Simulation summary

Task: estimate the r2SCAN meta-GGA result for the (010) surface of O5 Ta2 (space group Cmmm, #65) (6.6 Å thick film).
Answer: calculated Eg^dir 3.355 eV
Experimentally, bulk O5 Ta2 (Amm2) has a band gap of 4.0 eV (powder, diffuse reflectance).

Task: estimate the DFT (PBE) result for the (001) surface of sanmartinite (ZnWO4) (5.0 Å thick film).
Answer: calculated Eg^dir 3.907 eV

Q: What does HSE06 hybrid DFT give for the (010) surface of P4 Sr3 (space group Fdd2, #43) (12.9 Å thick film)?
A: The calculated Eg^dir is 1.577 eV.

Task: estimate the HSE06 hybrid DFT result for the (11-20) surface of KSn2AsBr2 (space group P-6m2) (6.3 Å film).
Answer: calculated Eg^dir 0.739 eV

Q: What does r2SCAN+D3(BJ) give for Cu1 P2 (space group P21/c, #14)?
A: The calculated Eg^dir is 1.016 eV.

Task: estimate the PBE0@PBE result for Cd2 Mg1 Te4 Zn1 (space group Cm, #8).
Answer: calculated Eg^dir 2.427 eV

Q: What does HSE06@PBE give for the (010) surface of Si3 Sn1 (space group Fmm2, #42) (9.7-Å-thick slab passivated with hydrogen)?
A: The calculated Eg^dir is 1.534 eV.

Task: estimate the DFT (PBEsol) result for the (001) surface of rocksalt LiBr (space group Fm-3m, #225) (13.5 Å thick film).
Answer: calculated Eg^dir 4.948 eV
Experimentally, bulk LiBr (NaCl structure, Fm-3m) has a band gap of 7.6 eV.

Q: What does HSE06@PBE give for the (001) surface of diamond cubic Si (8.2-Å-thick slab passivated with hydrogen)?
A: The calculated Eg^dir is 2.144 eV.
Experimentally, bulk Si (Fd-3m) has a smallest direct gap of 3.4 eV (300 K).

Q: What does optB88-vdW give for Ga1 Nb1 S2 Se2 (space group Pm, #6) (remark: doubtful: the gap is so narrow that the bands may be crossed or inverted)?
A: The calculated Eg^dir is 0.066 eV.

Task: estimate the HSE06@PBE result for the (11-20) surface of Cd1 Hg1 S2 (space group R3m, #160) (8.3 Å thick film).
Answer: calculated Eg^dir 1.987 eV

Q: What does r2SCAN meta-GGA give for the (010) surface of Bi1 I1 Se1 (space group Pnma, #62) (6.3 Å thick film)?
A: The calculated Eg^dir is 1.683 eV.
In the lab, Bi1 I1 Se1 (Pnma) shows a smallest direct gap of 1.39 eV (film, room-temperature photoluminescence peak).

Task: estimate the HSE06 hybrid DFT result for the (001) surface of wolframite-type ScNbO4 (space group P2/c, #13) (5.1 Å thick film).
Answer: calculated Eg^dir 4.329 eV
Measurements on bulk ScNbO4 (monoclinic wolframite-type, P2/c) find a band gap of 4.8 eV (powder, UV-vis diffuse reflectance).

Q: What does DFT (PBEsol) give for the (11-20) surface of wurtzite MgO (6.6 Å thick film)?
A: The calculated Eg^dir is 3.070 eV.
Experiment gives bulk MgO (Fm-3m) a band gap of 7.7 eV (direct, optical).

Q: What does PBE+D3(BJ) give for S1 Se1 Sn1 (space group Pm, #6)?
A: The calculated Eg^dir is 0.875 eV.

Task: estimate the r2SCAN+D3(BJ) result for a nanosheet of β-GaSe (3-layer slab).
Answer: calculated Eg^dir 1.861 eV
As measured, bulk GaSe (P63/mmc) has a smallest direct gap of 1.97 eV (powder, diffuse reflectance).

Task: estimate the HSE06@PBE result for the (11-20) surface of Al2 O3 (space group R3m, #160) (7.5 Å thick film).
Answer: calculated Eg^dir 5.161 eV
As measured, bulk Al2 O3 (sapphire, R-3c) has a band gap of 9.0 eV (300 K).

Task: estimate the HSE06 hybrid DFT result for the (001) surface of marcasite FeS2 (space group Pnnm) (6.8 Å film) (remark: doubtful: the k-mesh, or the interpolation on it, may be too coarse).
Answer: calculated Eg^dir 1.613 eV

Task: estimate the r2SCAN+rVV10 result for Ge2Sc2Se5 (space group P-3m1).
Answer: calculated Eg^dir 0.935 eV

Task: estimate the HSE06@PBE result for the (11-20) surface of Ge1 Si5 (space group P3m1, #156) (7.8-Å-thick slab passivated with hydrogen).
Answer: calculated Eg^dir 1.852 eV

Q: What does rev-vdW-DF2 give for the (100) surface of Ag1 F1 S1 Sr1 (space group P4/nmm, #129) (6.1 Å thick film)?
A: The calculated Eg^dir is 0.500 eV.

Task: estimate the DFT (PBE) result for the (100) surface of tetragonal WO3 (space group P4/ncc, #130) (8.0 Å thick film).
Answer: calculated Eg^dir 1.865 eV
As measured, bulk WO3 (P21/c) has a smallest direct gap of 3.5 eV (direct optical gap, photoelectrochemical).

Task: estimate the PW91 result for the (010) surface of InGaN2 (space group Pmc21) (17.5 Å film).
Answer: calculated Eg^dir 0.576 eV
Measurements on In0.5Ga0.5N (alloy, wurtzite, P63mc) find a band gap of 1.75 eV (film, 295 K, optical absorption).

Task: estimate the r2SCAN meta-GGA result for the (010) surface of YInB2N4 (space group Cm) (7.2 Å film).
Answer: calculated Eg^dir 1.520 eV